Calculated properties

| Crystal | Space group | System | expt. | Functional | Remark | Result |
|---|---|---|---|---|---|---|
| rhombohedral La5AlO9 | R3, No. 146 | - | - | DFT (PBE) | - | directionally averaged hole effective mass (harmonic mean) 5.657 m₀ |
| rhombohedral Y2NP | R-3m, No. 166 | ε = +1.6% along [1-100], all other strain components zero | - | DFT-LDA | - | density of states within about 0.2 eV of the Fermi energy 0.131 states/eV per atom |
| rhombohedral AgCu2Al | R3m, No. 160 | - | - | DFT-LDA | - | theoretical E_g 0.00 eV |
| hexagonal InAlO3 | P6_3/mmc, No. 194 | +1% (10-10) biaxial strain | - | DFT-LDA | - | effective mass of electrons 0.28 m₀ |
| monoclinic Cd3Hg2S2Te3 | Cm, No. 8 | -3% (001) biaxial strain | - | r2SCAN meta-GGA | - | theoretical minimum direct band gap 0.169 eV |
| tetragonal In4PAsSb2 | I-4, No. 82 | +1.5% equibiaxial strain in (001), other strain components zero | - | PET-OMat-S (machine-learned potential) | - | strain energy per atom 4.212 meV/atom; avg. in-plane stress (+ = tension) 1.370 GPa |
| trigonal HfTiVN3 | P-3m1, No. 164 | - | - | DFT (PBEsol) | - | enthalpy of formation -1.66 eV per atom |
| Ga2PAs | P3m1 | +1.5% shear strain between [11-20] and [1-100] | - | DFT (PBEsol) | - | mean nearest-neighbour (NN) spacing 2.380 angstrom; minimum first-shell coordination distance d_min of Ga 2.365 angstrom; distance from Ga to its farthest first-shell neighbor 2.454 angstrom |
| hexagonal WS3 | P6/mmm, No. 191 | - | - | vdW-DF-C09 | - | density of states within about 0.4 eV of the Fermi energy 0.557 states/eV per atom |
| tetragonal LiCr2InF8 | I422, No. 97 | - | - | LDA+U | - | magnetic moment per atom 0.67 μ_B/atom |
| rhombohedral KNbO3 | R3m, No. 160 | +0.8% (0001) biaxial strain | unstrained KNbO3 (R3m): highest zone-centre phonon 600 cm⁻¹ (A1(TO) frequency) | DFT (PBE) | without LO-TO splitting | highest optical phonon frequency at Γ 585 1/cm |
| rhombohedral IrCo3GeSi3 | R3, No. 146 | - | - | PET-OMat-S (machine-learned potential) | - | shear modulus (VRH average) 83.87 GPa; aggregate Young's modulus Y (VRH) 220.9 GPa; elastic tensor component C11 309.4 GPa; elastic tensor component C12 146.7 GPa; elastic tensor component C13 137.0 GPa; elastic tensor component C33 352.4 GPa |
| tetragonal Li2MgBi | P4/mmm, No. 123 | - | - | DFT (PBE) | - | Debye temperature derived from elastic moduli 265.6 K |
| orthorhombic RhCoAs | Pnma, No. 62 | uniaxially strained by +2.4% along [010] | RhCoAs (Pnma): a = 5.918, b = 3.746, c = 7.029 Å (diffraction, on the paper's own axes) | DFT (PBE) | - | unit-cell edge length a 5.890 angstrom; lattice constant b 3.878 angstrom; c lattice constant 6.967 angstrom; mass density 9.882 g/cc; mean nearest-neighbour (NN) spacing 2.349 angstrom; minimum first-shell coordination distance d_min of As 2.296 angstrom |
| rhombohedral LiNbN2 | R-3m, No. 166 | - | - | r2SCAN meta-GGA | - | mass density 5.117 g/cc; mean nearest-neighbour (NN) spacing 2.140 angstrom; unit-cell edge length a 3.084 angstrom; c lattice constant 15.11 angstrom; average of the 6 shortest interatomic distances from the Li site 2.273 angstrom |
| cubic AgF | Pm-3m, No. 221 | -1% (001) biaxial strain | - | PET-OMat-S (machine-learned potential) | - | minimum optical phonon frequency ω_min at the Γ point (imaginary modes negative) 128.6 1/cm |
| monoclinic TiVO4 | Pc, No. 7 | uniaxially strained by +1% along [001] | - | LDA+U | - | magnetic moment per atom 0.17 μ_B/atom |
| Co2Cl3I3 | Amm2 | - | - | DFT (PBE) | doubtful | effective mass of electrons 1.51 m₀ |
| trigonal Ga2NP | P3m1, No. 156 | +3% (0001) biaxial strain | - | DFT (PBE) | - | N(E_F) 0.082 states/eV per atom; strain energy per atom 17.85 meV/atom; avg. in-plane stress (+ = tension) 5.697 GPa |
| monoclinic CoNiCu | C2, No. 5 | -4.5% equibiaxial strain in (010), other strain components zero | - | DFT (PBEsol) | doubtful | strain energy per atom 76.80 meV/atom |
| BaMgZrTiO6 | F-43m | - | - | MACE-MPA-0 (machine-learned potential) | without LO-TO splitting | highest optical phonon frequency at Γ 807 1/cm |
| omega-phase Ti | - | - | - | EAM (force field) | without LO-TO splitting | highest optical phonon frequency at Γ 285 1/cm |
| hexagonal Sc2Hf2Al3 | P6/mmm, No. 191 | - | - | PET-MAD-S 1.6 (machine-learned potential) | without LO-TO splitting | highest optical phonon frequency at Γ 394 1/cm |
| hexagonal NaLiS2 | P6_3/mmc, No. 194 | uniaxially strained by -1.6% along [1-100] | - | DFT (PBEsol) | - | unit-cell edge length a 4.089 angstrom; c lattice constant 10.34 angstrom; mass density 2.061 g/cc; mean nearest-neighbour (NN) spacing 2.415 angstrom; minimum first-shell coordination distance d_min of Li 2.582 angstrom; distance from Li to its farthest first-shell neighbor 2.613 angstrom |